Computed values

## V₃YBa₂O₈ [Pmmm]
HSE results
theoretical bandgap: 1.0 eV

## GeSb₄S₇ [P3̄m1]
GW (G₀W₀@r²SCAN) results
theoretical bandgap: 0.8 eV

## Zr₇MnCs₃Cl₂₀ [R3̄c]
HSE results
theoretical bandgap: 2.0 eV

## BiMg [P2₁2₁2₁]
HSE results
theoretical bandgap: 0.3 eV

## Zn₃PdMg₈ [P2]
r²SCAN results
theoretical bandgap: 0.0 eV

## Ca2Si5N8 [Cc]
HSE results
theoretical bandgap: 4.7 eV
lab value: optical gap 4.96 eV (roughly, at an unstated temperature, by diffuse reflection, on a powder)

## Rb6ZnBr8 [R-3]
HSE results
theoretical bandgap: 4.7 eV

## K₄OI₂ [I4/mmm]
HSE results
theoretical bandgap: 2.5 eV

## Ga₂SiF₆ [Fm3̄m]
HSE results
theoretical bandgap: 5.5 eV

## L21 GaMnIr₂
r²SCAN results
theoretical bandgap: 0.0 eV

## ReHg₂F₆ [Cmmm]
HSE results
theoretical bandgap: 0.0 eV

## La2Ir2Al [Immm]
r²SCAN results
theoretical bandgap: 0.0 eV

## AlAgTeS [Cc]
HSE results
theoretical bandgap: 2.4 eV

## YSF [R3̄m]
HSE results
theoretical bandgap: 3.4 eV

## AgErFr₂Br₆ [Fm3̄m]
HSE results
remark: 4f levels left out
theoretical bandgap: 4.5 eV

## LaKP₂S₆ [P2₁/c]
HSE results
theoretical bandgap: 4.0 eV